First-principles data

Calculations on monoclinic Sr<sub>2</sub>MgGeN (P2<sub>1</sub>/m) with r2SCAN (remark: doubtful) yield a density of states N(E) averaged over approximately E<sub>F</sub> ± 0.2 eV of 0.538 states/eV per atom.
Calculations on Nb2Co2GeSi (Pmc21) with OFR2 (remark: doubtful: it includes the strain energy of another functional's geometry) yield a formation energy of -0.6 eV per atom.
With PBEsol, we obtain for orthorhombic Fe<sub>5</sub>CoGa<sub>2</sub> (Pbam) (-0.5% uniaxial strain parallel to [100]) a longest Fe bond length in the first coordination shell of 2.577 Å and a mean transverse normal strain of 0.184 %.
With r2SCAN, we obtain for chalcopyrite copper aluminum disulfide (I-42d) a cell volume per atom of 18 Å³ per atom. As measured, it has a volume of 18.57 Å³/atom (diffraction).
Calculations on orthorhombic InAl<sub>2</sub>As<sub>3</sub> (Imm2) (+2% uniaxial strain parallel to [001]) with GFN1-xTB (tight binding) yield a strain energy E<sub>s</sub> of 0.990 meV/atom and a uniaxial stress (tension positive) of 0.730 GPa.
With HSEsol, we obtain for trigonal MoCr<sub>3</sub>Al<sub>2</sub>C<sub>2</sub> (P3m1) a calculated bandgap of 0.0 eV.
Calculations on orthorhombic Cd<sub>3</sub>Hg<sub>2</sub>Se<sub>5</sub> (Imm2) with r2SCAN yield a formation energy of -0.5 eV per atom.
Calculations on A7 phosphorus ((0001)-plane biaxial strain: -3%) with r2SCAN+D3(BJ) yield a cell volume per atom of 15 Å³ per atom. Measurements on unstrained P (Cmce) find a volume of 19.03 Å³/atom (293 K, diffraction).
With PBEsol, we obtain for tetragonal Fe<sub>6</sub>CoNi<sub>3</sub> (P4mm) a net magnetization of 1.8 μB per atom.
With r2SCAN, we obtain for monoclinic HfZrS<sub>3</sub> (C2/m) (under uniaxial strain of +2.4% in the [100] direction, other dimensions fixed) a density of states N(E) averaged over approximately E<sub>F</sub> ± 0.2 eV of 0.456 states/eV per atom, a strain energy E<sub>s</sub> of 5.435 meV/atom and a uniaxial stress (tension positive) of 3.599 GPa.
With r2SCAN, we obtain for Ir3Pb7 (Im-3m) a cell volume per atom of 24 Å³ per atom.
Calculations on orthorhombic Cs<sub>4</sub>Au<sub>2</sub>AsSb (Amm2) with HSE06 yield a calculated bandgap of 1.6 eV.